1. aluminum niobium bismuth chloride AlNbBi2Cl2 (P2/m): DFT-LDA (remark: doubtful: it includes the strain energy of another functional's geometry) formation energy per atom -0.45 eV/atom
2. hafnium tin oxide HfSnO4 (R-3m): LAK (remark: doubtful: it includes the strain energy of another functional's geometry) formation energy per atom -2.77 eV/atom
3. cadmium magnesium zinc sulfide Cd2MgZnS4 (P222_1): PBE+D3(BJ) (remark: doubtful: it includes the strain energy of another functional's geometry) formation energy per atom -0.93 eV/atom
4. barium titanium zirconium oxide Ba2TiZrO6 (Fm-3m): GGA-PBE formation energy per atom -3.17 eV/atom
5. SnGeGaSb3Se8 (Pm): DFT-LDA (remark: doubtful: it includes the strain energy of another functional's geometry) formation energy per atom -0.20 eV/atom
6. La2ScFeO6 (R-3): r2SCAN meta-GGA formation energy per atom -3.32 eV/atom
7. AgYOS (Pmm2): GGA-PBEsol formation energy per atom -1.69 eV/atom
8. Nb-Cu compound NbCu (P6_3/mmc): r2SCAN meta-GGA (remark: doubtful: it includes the strain energy of another functional's geometry) formation energy per atom 0.57 eV/atom
9. Ta-Co-Al compound TaCo2Al (P4/mmm): GGA-PBE formation energy per atom -0.39 eV/atom
10. Ru2Ni2GeSi3 (Pm): GGA-PBE (remark: doubtful: it includes the strain energy of another functional's geometry) formation energy per atom -0.45 eV/atom
11. FeAl2O4F (P1): PBE+U formation energy per atom -2.75 eV/atom
12. samarium vanadium iron oxide Sm2VFeO6 (P2_1/c): PBE+U formation energy per atom -3.05 eV/atom
13. InAlNAs (R3m): GGA-PBE formation energy per atom -0.36 eV/atom
14. Pt-Fe compound PtFe (P-6m2): SCAN (remark: doubtful: it includes the strain energy of another functional's geometry) formation energy per atom -0.28 eV/atom [experiment: PtFe (P4/mmm): formation enthalpy = -46 kJ/mol (high-temperature direct synthesis calorimetry)]
15. PbHgF3 (R3c): GGA-PBEsol formation energy per atom -1.62 eV/atom
16. molybdenum rhenium sulfide MoReS4 (P-6m2): rev-vdW-DF2 formation energy per atom -0.71 eV/atom